At the DFT-HSE06 level, powellite (calcium molybdate) shows a calculated least direct gap of 5.07 eV. Experiment gives it a band gap of 4.76 eV (single crystal, optical absorption edge).

At the AM05 level, antifluorite beryllium carbide shows an isotropic shear modulus of 237 GPa, an isotropic Young's modulus of 513 GPa, an isotropic Poisson's ratio of 0.0835, an elastic constant C11 of 577 GPa, an elastic constant C12 of 19.2 GPa and an elastic constant C13 of 19.2 GPa. In experiments on Be2C (Fm-3m), the Young's modulus is 343 GPa (cubic, 293 K) and the Poisson's ratio is 0.1.

At the PBE0 level, beryllonite (NaBePO4) in P21/c shows an electronic permittivity of 2.38.

At the r2SCAN+rVV10 level, B1 sodium chloride shows a cohesive energy of 3.37 eV per atom. As measured, it has a cohesive energy of 3.32 eV per atom.

According to revPBE, AlV4S8 in F-43m has a lattice constant a of 9.801 Å. In experiments on it, a = 9.688 Å (single crystal, single-crystal X-ray diffraction).

According to MS2, chalcopyrite silver aluminum selenide has a lattice constant a of 5.961 Å and a lattice constant c of 10.947 Å. Experiment gives AgAlSe2 (I-42d) a = 5.968 Å.

According to PBE+D3, hexavanadium tridecaoxide (V6O13) in C2/m has a formation energy of -2.32 eV per atom. Experiment gives V6O13 (C2/m) a formation enthalpy of -4440.5 kJ/mol (298 K).

At the DFT-PBE level, alpha-dibismuth trimolybdenum dodecaoxide (remark: it relaxed far from the starting structure) shows a lattice constant a of 7.578 Å, a lattice constant b of 12.062 Å, a lattice constant c of 11.924 Å and a cell angle β of 108.08 degrees.